Calculated properties

compound & space group & system & functional & remark & result & measured \\
\hline
ordered GaP$_{0.25}$As$_{0.25}$Sb$_{0.5}$ & #160 & at 4.5 GPa & r2SCAN meta-GGA & without LO-TO splitting & ω$_{max}$(Γ) 377 cm-1 & - \\
Cs$_{2}$SCl$_{4}$Br$_{2}$ & #139 & - & PET-MAD-S 1.6 (machine-learned potential) & - & ΔE$_{f}$ -1.21 eV/atom & - \\
ordered ScAl$_{0.5}$Ga$_{0.5}$WO$_{6}$ & #147 & - & DFT (PBEsol) & - & static ε$_{r}$ 31.2 & - \\
CoTe5 & P2/m & - & HISS & doubtful: it relaxed to a cell whose proportions differ from the given one's by over 8% & density of states within about 0.2 eV of the Fermi energy 0.465 states/eV per atom & - \\
Ni$_{4}$Au & #12 & - & BEEF-vdW & - & net magnetic moment μ 0.50 μB per atom & - \\
ordered CdIn$_{0.5}$Al$_{1.5}$O$_{4}$ & #166 & - & PET-OMat-S (machine-learned potential) & - & G$_{Hill}$ 65.86 GPa; Young's modulus (Voigt–Reuss–Hill average) 172.6 GPa; C11 239.9 GPa; C12 87.86 GPa; C13 99.23 GPa; C33 330.0 GPa & - \\
Li$_{2}$InI$_{3}$ & #115 & at 4 GPa & r2SCAN meta-GGA & without LO-TO splitting & ω$_{max}$(Γ) 427 cm-1 & - \\
GdRbS$_{2}$ & #166 & - & TASK & - & net magnetic moment μ 1.75 μB per atom & - \\
MgYAlGe$_{2}$ & #156 & - & vdW-DF3-opt1 & - & volume per atom 21.4 Å3/atom & - \\
CsRbGeBrCl3 & Imm2 & - & DFT (PBEsol) & - & calculated E$_{gap}$ 1.13 eV & - \\
TiNi2In & Fm-3m & - & OFR2 & - & ΔE$_{f}$ -0.38 eV/atom & formation enthalpy -114 kJ/mol (by high-temperature direct reaction calorimetry) \\
LaYO3 & P-3m1 & - & G0W0+BSE & - & 589 nm refractive index with excitonic contributions included 2.153 & - \\
Ca$_{2}$C$_{3}$ & #58 & - & r2SCAN meta-GGA & - & static ε$_{r}$ 10.9 & - \\
Ag3UO4 & I4/mmm & - & r2SCAN meta-GGA & - & ΔE$_{f}$ -1.55 eV/atom & - \\
YTeH & #187 & -3.6% uniaxial strain along [0001] & SevenNet-0+D3(BJ) (machine-learned potential) & - & volume per atom 18.3 Å3/atom & - \\
PbSn$_{2}$ZnSe$_{2}$S$_{2}$ & #8 & - & r2SCAN meta-GGA & - & ΔE$_{f}$ -0.57 eV/atom & - \\
Ge4Te7Se & P3m1 & - & DFT (PBEsol) & doubtful: the cell and its end members may not have kept one structure & mixing enthalpy with respect to P$\bar{3}$m1 GeTe$_{2}$ and P$\bar{3}$m1 GeSe$_{2}$ 2.803 meV/atom & - \\
Ca$_{3}$GeO & #74 & - & HISS & - & volume per atom 20.9 Å3/atom & Ca3GeO (Pm-3m): volume 21.14 Å³/atom (diffraction) \\
Y$_{3}$AuZn$_{2}$ & #164 & - & r2SCAN meta-GGA & - & (ρλ)_c 19.81 10⁻¹⁶ Ω m² & - \\
Mg$_{2}$Pb$_{2}$SnS$_{5}$ & #160 & - & MACE-MPA-0 (machine-learned potential) & - & G$_{Hill}$ 27.40 GPa; Young's modulus (Voigt–Reuss–Hill average) 70.81 GPa; C11 83.66 GPa; C12 37.36 GPa; C13 42.57 GPa; C33 101.8 GPa & - \\
ordered Fe$_{3}$Sn$_{0.5}$Ge$_{0.5}$ & #123 & - & vdW-DF-cx+SOC & - & net magnetic moment μ 1.66 μB per atom & - \\
GaBAsSb & #24 & - & MS-PBEl & - & calculated E$_{gap}$ 0.56 eV & - \\
Zn2Pb2AsP2Sb & C2 & - & r2SCAN meta-GGA & - & min. optical phonon freq. at Γ (imag. as negative) 50.57 cm-1 & - \\
Li$_{3}$NbO$_{4}$ & #139 & +0.75% biaxial strain in the (110) plane & TM & - & calculated E$_{gap}$ 1.23 eV & - \\
MgRuPdIn & F-43m & -2.4% biaxial strain in the (111) plane, other dimensions held & DFT-LDA & - & density of states within about 0.2 eV of the Fermi energy 0.375 states/eV per atom; ⟨v$_{F}$⟩ 5.995 10⁵ m/s; elastic strain energy 23.71 meV/atom; mean in-plane stress (negative in compression) -10.66 GPa & - \\
SrBi$_{2}$SnO$_{6}$ & #146 & at 4 GPa & r²SCAN+D3(BJ) & - & volume per atom 14.7 Å3/atom & - \\
chalcopyrite CuGaSe$_{2}$ & - & -0.5% biaxial strain in the (100) plane & WC & doubtful: the gap is so narrow that the bands may be crossed or inverted & calculated smallest valence-to-conduction band gap at the same k-point 0.053 eV & unstrained CuGaSe2 (chalcopyrite, I-42d): band gap 1.68 eV \\
monoclinic MgCd2AsClI2 & Pm, No. 6 & - & HSE06 hybrid DFT & - & calculated smallest valence-to-conduction band gap at the same k-point 1.839 eV; G$_{Hill}$ 7.10 GPa; Young's modulus (Voigt–Reuss–Hill average) 18.79 GPa; Poisson's ratio (Hill) 0.323; longitudinal sound velocity v$_{l}$ (polycrystalline) 2.573 km s⁻¹; v$_{t}$ (polycrystal) 1.316 km s⁻¹ & - \\
ordered Rb$_{1.5}$K$_{0.5}$Te & #115 & - & r2SCAN meta-GGA & doubtful & harmonic average of the effective mass of holes over crystal directions 2.535 m_0 & - \\
Al5N2P2Sb & R3m & +0.75% uniaxial strain along [11-20] & HSE12s & - & calculated E$_{gap}$ 0.00 eV & - \\
CsAgHfF$_{6}$ & #149 & - & HSE12 & - & min. optical phonon freq. at Γ (imag. as negative) 34.38 cm-1 & - \\
ZrPd5As & P4/mmm & - & HSE06 hybrid DFT & - & calculated E$_{gap}$ 0.00 eV & - \\